compound; symmetry; case; theory; remark; result; experiment
Hf1 In3 Nb2 Ti6; Cmmm, #65; under biaxial strain of -2.4% in the (001) plane; PET-OMat-S (machine-learned potential); without LO-TO splitting; ω_max(Γ) 250 cm^-1; -
Cd1 Hg3 S1 Te3; Amm2, #38; -; PBEsol; without LO-TO splitting; ω_max(Γ) 220 cm^-1; -
Nb3Pd2; I4/mmm; +1.5% biaxial strain in the (001) plane; HSE06; -; V/N 16.7 Å³ per atom; -
Cl6 K1 Mn1 Sc1; P312, #149; -; r2SCAN; -; V/N 28.3 Å³ per atom; -
Ag1 Al3 As2 Te2; P-4m2, #115; -; PBEsol; -; heat of formation -0.34 eV atom⁻¹; -
MnIn2; P4/mmm; -; r2SCAN; -; "lattice constant a 4.757 Å; unit-cell parameter c 3.012 Å; mass density 6.933 g/cm^3; mean nearest-neighbour (NN) spacing 2.815 Å; mean interatomic distance between indium and its 10 nearest neighbouring atoms 3.074 Å"; -
As2 Cs3 Ga3 H3 Sb1; R3, #146; -; PBEsol; -; heat of formation -0.36 eV atom⁻¹; -
InGa2NSb2; Cm; -; HSE06; -; calculated band gap 0.00 eV; -
Ca1 Ge1 K2 O4; I-4, #82; -; PBEsol; -; calculated smallest valence-to-conduction band gap at the same k-point 3.417 eV; -
In1 Ni5; P-62m, #189; -; PBEsol; -; net magnetization 0.23 μB per atom; -
HfW2O8; P-3m1; +0.8% biaxial strain in the (0001) plane; HSE06+D3; -; "calculated smallest valence-to-conduction band gap at the same k-point 5.336 eV; elastic strain energy 0.983 meV atom⁻¹; ⟨σ_∥⟩ (tension positive) 1.104 GPa"; -
Ta2NbRu; P4/mmm; -0.75% biaxial strain in the (100) plane; OFR2; -; "density of states N(E) averaged over approximately E_F ± 0.2 eV 0.500 states/eV per atom; ⟨v_F⟩ 5.542 10⁵ m/s; elastic strain energy 2.430 meV atom⁻¹; ⟨σ_∥⟩ (tension positive) -2.601 GPa"; -
manganese aluminum; Pm-3m, #221; under biaxial strain of -0.8% in the (110) plane; MACE-MPA-0 (machine-learned potential); -; lowest q = 0 optical phonon frequency ν_opt (minus sign if imaginary) 265.4 cm^-1; -
magnesium monosulfide; P63/mmc, #194; lattice parameters set to MgSe values; HSE06; -; calculated band gap 3.53 eV; -
SiGe; P63mc; -; r2SCAN; without LO-TO splitting; ω_max(Γ) 415 cm^-1; Si0.5Ge0.5 (diamond-type random alloy, Fd-3m): highest zone-centre phonon = 490 cm⁻¹ (film, 300 K, Raman scattering)
ZnHg3Se2Te2; Cmm2; on the lattice of CdHg3Se2Te2; PBEsol; -; "mean nearest-neighbour (NN) spacing 2.642 Å; ⟨d_NN⟩ (Zn site, 4-fold coordination) 2.602 Å"; -
In6N2AsPSb2; Cm; -; PET-OMAD-S (machine-learned potential); -; "Voigt–Reuss–Hill shear modulus 16.72 GPa; VRH Young's modulus 45.84 GPa; highest Γ-point phonon frequency of the simulation cell 472.8 cm^-1; mixing energy relative to In3NAsSb and In3NPSb in the P3m1 structure 0.404 meV atom⁻¹; isotropic Poisson ratio (VRH) 0.371; longitudinal wave speed c_L in a polycrystal 3.708 km s⁻¹"; -
Al2 Ni1 Y1; Cmcm, #63; -; r2SCAN; -; bulk resistivity at room temperature 19.4 μΩ-cm; -
Cu2 In3; P-3m1, #164; -; r2SCAN; -; lowest q = 0 optical phonon frequency ν_opt (minus sign if imaginary) 66.08 cm^-1; -
In1 S1 Y3; Pm-3m, #221; -; PBEsol; -; lowest q = 0 optical phonon frequency ν_opt (minus sign if imaginary) 60.48 cm^-1; -
Bi2 Li2 O2 S1 Se1; P4mm, #99; -; r2SCAN+rVV10; -; lowest q = 0 optical phonon frequency ν_opt (minus sign if imaginary) 44.03 cm^-1; -
Co3 Ni1 Ru2 Ta2; C2/m, #12; -; LDA; -; density of states N(E) averaged over approximately E_F ± 0.2 eV 1.078 states/eV per atom; -
Al4 Ir6 Ta1 V1; I4/mmm, #139; -; PBEsol; -; heat of formation -0.82 eV atom⁻¹; -
Ba1 Mg1 O1 Po1; P63mc, #186; under biaxial strain of +1% in the (0001) plane; PBEsol; -; "elastic strain energy 1.306 meV atom⁻¹; ⟨σ_∥⟩ (tension positive) 0.829 GPa"; -